First-principles data

[phonons alone in r²SCAN, at 300 K] C14 SrMg2: r2SCAN electron mean free path at 300 K = 10.4 nm
[PBEsol] rhombohedral ScTa2B4C (R-3m): cell volume per atom = 10 Å^3/atom
[an independent-particle absorption spectrum (r²SCAN+rVV10, shifted to HSE06's gap)] tetragonal NaReO2F4 (P-42_1m): Δn at 589 nm = 0.025, refractive index at 589 nm = 1.75, computed offset of the absorption edge above Eg = 0.00 eV
[HSE06] rhombohedral LuYBi2O6 (R3): computed minimum direct band gap = 4.44 eV
[HSE06] trigonal Li2BiSeBr3 (P3m1): computed bandgap energy = 2.1 eV
[r2SCAN] trigonal LiLaSbH (P3m1): cell volume per atom = 19 Å^3/atom
[r2SCAN] rhombohedral Cs2Cd2W3O12 (R3): net spin moment = 0.0 μ_B/atom
[r2SCAN] Heusler ScPd2Al: planar-surface αs = 38 %, plasmonic figure of merit −ε′/ε″ at 633 nm = 1.00, spectral reflectance at 633 nm = 61 %, daylight transmittance at a film thickness of 10 nm = 55 %
[r2SCAN] tetragonal Ba3LuSb2O9 (I4/mmm): net spin moment = 0.0 μ_B/atom
[the Wannier-Mott model (on r²SCAN's masses and permittivity)] orthorhombic TiNb2ON4 (Cmcm): Wannier-Mott exciton radius = 13.2 Å, Wannier-Mott exciton binding energy = 0.056 eV
[GW (G0W0@r²SCAN)] trigonal CaSb2O6 (P321): computed bandgap energy = 4.5 eV [experiment: CaSb2O6 (P-31m): band gap 5.0 eV (powder, optical)]
[r²SCAN+rVV10 with independent particles and HSE06's gap] triclinic Y6NiI10 (P-1): high-frequency dielectric constant ε∞ in the independent-particle approximation = 7.48, theoretical maximum solar cell efficiency for a film 500 nm thick = 24.7 %
[r²SCAN+rVV10] monoclinic SbAsP2 (Cm): computed EP at the smallest direct gap = 1.05 eV
[r²SCAN, from the optical spectrum] trigonal MgCu2Al (P3m1): free-carrier plasma energy = 5.68 eV
[r2SCAN] monoclinic Na2Ge2O5 (P2_1/c), temperature: 300: largest eigenvalue of κ_lat (r2SCAN, phonon BTE, T = 300 K) = 3.12 W/mK, lattice contribution to the thermal conductivity at 300 K (directional average, single isotope per element, r2SCAN + BTE) = 2.59 W/mK, four-phonon (4ph) share of scattering among the phonons responsible for heat transport at 300 K from the Peierls–Boltzmann equation in r2SCAN = 10 %, Λ50 at 300 K (phonon BTE, r2SCAN) = 24.2 nm, BTE-calculated LTC along the a axis at 300 K using r2SCAN = 3.12 W/mK, BTE-calculated b-direction phonon thermal conductivity κph at 300 K in r2SCAN = 3.07 W/mK
[HSE06] Rb3TeO3F3 (R3): computed bandgap energy = 4.7 eV
[r2SCAN] tetragonal Mo2B: heat of formation = -0.3 eV/atom [experiment: formation enthalpy -106.8 kJ/mol (tetragonal)]
[r²SCAN+rVV10] cubic Tl3NbTe4 (I-43m) (remark: without LO-TO splitting): ω_max(Γ) = 261 cm-1
[HSE06] BiCdO2I (Cmcm): computed minimum direct band gap = 2.74 eV [experiment: BiCdO2I (alloy, I4/mmm): band gap 2.52 eV (nanostructure, optical absorption edge)]
[time-dependent LDA] monoclinic EuS2 (P2_1/c): TDDFT principal electron energy-loss peak position = 18.9 eV
[PBEsol] TaB (Cmcm): minimum eigenvalue of the electron-phonon resistivity tensor ρe-ph at 300 K = 7.49 uOhm cm, ρ_max/ρ_min over crystal directions = 1.48, phonon-limited electrical resistivity at 77 K from the Ziman formula = 0.85 uOhm cm, phonon-limited (1/ρ)(dρ/dT) at T = 300 K = 0.44 % per K, Drude relaxation time at 300 K = 21.8 fs, unscreened plasma energy ħω_p calculated with the PBEsol functional = 5.12 eV
[a learned potential, in random cells that it relaxed and DFT didn't] tetragonal PrPd4Ag5 (P4/mmm), pair: Ag Pd: MLIP ordering energy (MLIP-relaxed cells, no DFT relaxation) = 152 meV/atom
[r2SCAN] LiGa2Al (P4/mmm): cell volume per atom = 16 Å^3/atom
[r2SCAN] tetragonal ZrTi3As2 (I4mm): electrical resistivity at 300 K = 35 uOhm cm